Simulation summary

Ni3Fe in P63/mmc | optPBE-vdW | D(E) averaged from about 0.2 eV below to about 0.2 eV above E_F 0.823 states/eV per atom | spin polarization P close to the Fermi level -61.95 % | maximum spin magnetic moment on a single atom 2.747 μB; vs experimental value: Ni3Fe (phase not stated): ordered moment 2.97 μB (for Fe, ordered alloy, order about 0.9 assumed, neutron diffraction)
ZrIr7 in Fm-3m | HSE06 | D(E) averaged from about 0.2 eV below to about 0.2 eV above E_F 0.429 states/eV per atom
Al6In2N in Fm-3m | PBEsol | calculated E_gap 0.00 eV
CdHg3Mg4S2Se6 in Cm, under uniaxial strain of +2% in the [010] direction | HSE06 | mean atomic volume 27.1 Å³ per atom
NbCu3Al8 in C222, at 12 GPa | r2SCAN | D(E) averaged from about 0.4 eV below to about 0.4 eV above E_F 0.289 states/eV per atom
Rh4CoPtAl6 in P4/mmm | WC | total magnetic moment per atom 0.01 μ_B/atom
Pd2S3 in R-3m | rVV10 | mean atomic volume 17.6 Å³ per atom
Co2AgCu3 in P4/mmm | PET-OMat-S (machine-learned potential) (remark: doubtful: the cell is unstable against strain in DFT) | B_0 144 GPa
rock-salt neptunium monoselenide | OFR2 | D(E) averaged from about 0.2 eV below to about 0.2 eV above E_F 2.108 states/eV per atom | average v_F 1.476 10⁵ m/s | spin polarization P close to the Fermi level 70.07 % | maximum spin magnetic moment on a single atom 3.903 μB; vs experimental value: ordered moment 1.3 μB (for Np)
Co2Ag2CuRu in C2/m | HSE06 | D(E) averaged from about 0.4 eV below to about 0.4 eV above E_F 0.342 states/eV per atom | spin polarization P close to the Fermi level -28.22 % | maximum spin magnetic moment on a single atom 2.268 μB
AlGeTe3 in P-31m | B3PW91 | calculated smallest valence-to-conduction band gap at the same k-point 2.183 eV
MgAl in C2/m | PBEsol | D(E) averaged from about 0.2 eV below to about 0.2 eV above E_F 0.408 states/eV per atom